Computed values

Sb3GaSe4Te2 [No. 8]; rVV10; a-axis lattice constant: 20.01 Å; length of lattice vector b: 4.177 Å; lattice constant c: 7.107 Å; mass per unit volume: 5.638 g/cm^3; mean nearest-neighbor separation: 2.752 Å; β angle of the conventional unit cell: 93.86 deg
Mo3Ru5 [P-6m2]; r2SCAN; a-axis lattice constant: 2.741 Å; lattice constant c: 17.54 Å; mass per unit volume: 11.54 g/cm^3; mean nearest-neighbor separation: 2.693 Å
baddeleyite-type TaNO, (001) in-plane biaxial strain of +1%; r2SCAN; a-axis lattice constant: 5.021 Å; length of lattice vector b: 5.086 Å; lattice constant c: 5.156 Å; mass per unit volume: 10.81 g/cm^3; mean nearest-neighbor separation: 2.039 Å; d_min(Ta–first shell): 2.027 Å; vs expt.: TaNO (baddeleyite (monoclinic), P21/c): a = 4.967, b = 5.035, c = 5.183 Å (300 K, powder XRD, on the paper's own axes)
MgAcGeBr [No. 166]; r²SCAN+D3(BJ); a-axis lattice constant: 4.553 Å; lattice constant c: 40.99 Å; mass per unit volume: 5.469 g/cm^3; mean nearest-neighbor separation: 2.963 Å; d_min(Mg–first shell): 2.756 Å; d_max from Mg to its first coordination shell: 2.786 Å